At the r²SCAN+rVV10 level, ScInS₃ (space group Cmc2₁, orthorhombic) shows a volume of 23 Å³/atom.
At the the study of adsorption in HSE06 (starting from r²SCAN's structures) level, NbAs₂(201̄) (space group C2/m, monoclinic) shows an adsorption energy of H by HSE06 of -0.18 eV, an adsorption energy of S by HSE06 of -0.51 eV and an adsorption energy of H less that of S by HSE06 of 0.33 eV.
According to DFT-r2SCAN, AgPd₅Se₈(100) (space group F4̄3m, cubic) has a surface energy of 0.5 J/m2.
At the DFT-r2SCAN level, pyrochlore Nd₂Sn₂O₇ shows a bulk modulus of 181 GPa. In the lab, it shows a bulk modulus of 199 GPa (polycrystal, ultrasonic resonance).
According to DFT-r2SCAN, the (10-17) surface of ilmenite FeTiO3 (space group R-3) has a surface energy of 0.9 J/m2.
At the DFT-r2SCAN level, IrAl₅(110) (space group I4/mcm, tetragonal) shows an adsorption energy of O by r2SCAN of -2.542 eV.
According to DFT-HSE06, Ba₈HfW₁₆O₅₁(TeO₃)₇ (space group Cm, monoclinic) has a calculated band gap of 4.1 eV.
At the DFT-r2SCAN level, ThB₂O₅ (space group C2/c, monoclinic) shows a bulk modulus of 76 GPa.
At the DFT-r2SCAN level, Mo₆GaGe (space group Pm3̄, cubic) shows a density of 9.91 g/cm³, an energy above competing phases of -10 meV/atom, a cohesive energy of 5.24 eV/atom and a states at Fermi level of 0.50 per eV per atom.
At the DFT-PBEsol level, LiMgCuAl(110) (space group F4̄3m, cubic) shows a surface energy of 1.1 J/m2.
According to DFT-r2SCAN, Rb₃MnBr₅ (space group I4/mcm, tetragonal) has a bulk modulus of 13 GPa.
According to r²SCAN+rVV10, weberite-type La3TaO7 (space group Cmcm) has a volume of 15 Å³/atom.